Si2GeO6 in No. 5, under biaxial strain of +1.6% in the (010) plane by GGA-PBE => average volume per atom 14.0 A^3/atom
β-trigermanium tetranitride in No. 176, +1.5% strain applied along the [0001] axis by SevenNet-l3i5+D3(BJ) (machine-learned potential) => E_strain 2.803 meV atom⁻¹, uniaxial stress σ (positive in tension) 4.760 GPa
ZrGeO4 (zirconium orthogermanate) in No. 115 by rev-vdW-DF2 => average volume per atom 10.8 A^3/atom [experiment: ZrGeO4 (I41/a): volume 10.41 Å³/atom (diffraction)]
ordered AsSbS0.5Te2.5, 2D slab by PET-OMat-S (machine-learned potential) => formation energy per atom -0.05 eV atom⁻¹